First-principles data

PBE+D3(BJ) gives vanadium replacing Ta in TaWS4 in P-6m2, no. 187 (1 out of 4) an a-axis length of 3.209 Å, a c-axis lattice parameter of 11.99 Å, a ⟨d_NN⟩ (dopant site, 6-fold coordination) of 2.382 Å and a volume change per atom of -1.454 %.
PBEsol+D3(BJ) predicts that a 2D sheet of Hg3AsSe3SI in P63mc, no. 186 (2L) has a calculated smallest direct gap of 1.437 eV.
PBEsol gives a (010)-oriented surface of Hg2SSe in Cm, no. 8 (d_slab = 10.6 Å) an IP of 5.46 eV.
PBEsol predicts that a (100)-oriented surface of TaNbP2 in Imm2, no. 44 (d_slab = 5.0 Å) (remark: doubtful: it includes the strain energy of another functional's geometry) has a surface energy σ of 3.06 J m⁻².
r2SCAN gives a (110)-oriented surface of TiRuO4 in I41md, no. 109 (d_slab = 6.9 Å) a vacuum work function of 6.53 eV.
SCAN predicts that the Mg_i^0 defect in Mg4AlSb in R-3m, no. 166 (relative to the pure elements, supercell of 24 atoms) (remark: doubtful: it includes the strain energy of another functional's geometry) has a defect formation enthalpy ΔH_f of 0.61 eV.
PBE predicts that a (010)-oriented surface of nickel trialuminide in P21/m, no. 11 (d_slab = 8.6 Å) (remark: doubtful) has a density of electronic states g(E) within roughly 0.2 eV on either side of the Fermi level of 0.349 states/eV per atom.
PW91 gives a (010)-oriented surface of In3P2As in Imm2, no. 44 (d_slab = 6.3 Å) an electron affinity (EA) of 4.46 eV.
PBEsol predicts that alpha-gallium mononitride has an a-axis length of 3.183 Å, a c-axis lattice parameter of 5.185 Å, a crystallographic density D_x of 6.114 g cm⁻³, an average nearest-neighbor distance of 1.946 Å and an avg. distance from N to its 4 NNs of 1.947 Å. As measured, it has a = 3.189, c = 5.184 Å (α) and a density of 6.1 g/cm³ (wurtzite, 300 K).
SevenNet-l3i5 (machine-learned potential) gives Hf2MnAs2 in Cm an E_form of -0.73 eV/atom.
PBE predicts that a (110)-oriented surface of α-dilithium oxide (d_slab = 13.1 Å) has an electron affinity (EA) of 1.43 eV.
BLYP gives F substituting for O (next to 2 Ti) in BaPbTi2O6 in I4mm (1 in 24) (remark: doubtful: it includes the strain energy of another functional's geometry) a substitution energy of 0.01 eV.
SevenNet-0+D3(BJ) (machine-learned potential) gives Sb8Se3S9 in Pm a compression modulus of 30 GPa.
PET-OMat-S (machine-learned potential) gives the Ba_K defect in KCuH3 in I4/mcm, no. 140 (1 out of 8) a substitution energy of -1.43 eV.
PBE predicts that CsCl-type rhodium aluminide has an E_form of -1.08 eV/atom. Experimentally, it has a formation enthalpy of -212.7 kJ/mol (powder, direct synthesis calorimetry).
LDA predicts that Ge2CO2 in I-4m2, no. 119 (remark: doubtful: differences from other cells or methods may come from unequal k-meshes, smearings or other settings) has a directional harmonic mean hole mass ⟨1/m_h*⟩⁻¹ of 0.631 m_e.
rev-vdW-DF2 gives a (110)-oriented surface of PtPd in I41/amd, no. 141 (d_slab = 9.8 Å) a density of electronic states g(E) within roughly 0.2 eV on either side of the Fermi level of 2.097 states/eV per atom.
SevenNet-l3i5 (machine-learned potential) predicts that O substituting for F (next to 3 Ca, 6 F and 1 Pb) in Ca3PbF8 in Cmmm (1 in 16) has a substitution energy of 3.69 eV.
PBE+U predicts that RbK2AgCr2O8 in P-3m1 (remark: doubtful: it includes the strain energy of another functional's geometry) has an enthalpy of mixing ΔH_mix from the P-3m1 end members K3AgCr2O8 and Rb3AgCr2O8 of -5.078 meV atom⁻¹.
PBEsol gives the V_Cu^0 defect (site 1 of 3) in AuCu2Sn3 in P-1, no. 2 (24-atom supercell) a mean outward displacement of first-shell atoms from the defect site of -0.056 Å and a greatest distance moved by any host atom of 0.086 Å.
r2SCAN predicts that the In_Sn defect (site 1 of 2) in MgZnSn4O10 in Amm2, no. 38 (1 out of 12) (remark: doubtful) has a total spin moment per cell of 1 μB.
LDA predicts that a (110)-oriented surface of Co2NiSi6 in Immm, no. 71 (d_slab = 9.2 Å) has a surface energy σ of 1.70 J m⁻².
PBE gives wurtzite indium mononitride in P63mc, no. 186 (remark: doubtful) a c44 of 45.01 GPa, a VRH Poisson's ratio of 0.317, a longitudinal wave velocity of the polycrystalline aggregate of 5.337 km s⁻¹, a speed of sound (shear waves, polycrystal) of 2.765 km s⁻¹ and a Debye temperature from elastic constants of 365.2 K. In the lab, it shows a Debye temperature of 660 K (298 K). In the lab, InN (P63mc) shows a C44 of 55 GPa (film, grazing-incidence inelastic x-ray scattering).
PBE gives Cs4NaLi3Si2O8 in P1 a mean atomic volume of 17.5 Å³ per atom.
PBEsol predicts that HfZrGeTiO8 in P2, no. 3 (remark: doubtful) has a directional harmonic mean hole mass ⟨1/m_h*⟩⁻¹ of 2.241 m_e.
r2SCAN gives the Sn_i^0 defect in SnSi3 in C2, no. 5 (32-atom supercell) a greatest distance moved by any host atom of 3.093 Å.
PBEsol predicts that a (110)-oriented surface of HgMgS2 in P4/mmm, no. 123 (d_slab = 5.3 Å) has a surface energy σ of 0.34 J m⁻².
PBE gives the (101) surface of Pt2Si in I4/mmm (9.9 Å film) a density of electronic states g(E) within roughly 0.2 eV on either side of the Fermi level of 0.308 states/eV per atom.
PET-OMat-S+D3(BJ) (machine-learned potential) predicts that Sb substituting for S (site 1 of 2) in MoSeS in P-3m1 (1 in 12) has a substitution energy of 1.93 eV.
HSE03 gives Al6PAs3Sb2 in Cm, no. 8 a calculated largest E_g near the Fermi energy of 1.406 eV and a calculated HOMO-LUMO gap of 1.406 eV.
WC predicts that Cu6HfFeSb4 in I4mm, no. 107 (remark: doubtful: it includes the strain energy of another functional's geometry) has an E_form of 0.11 eV/atom.
GFN1-xTB (tight binding) predicts that Ga3Al2P2As3 in Cm, no. 8 has a mean atomic volume of 22.6 Å³ per atom.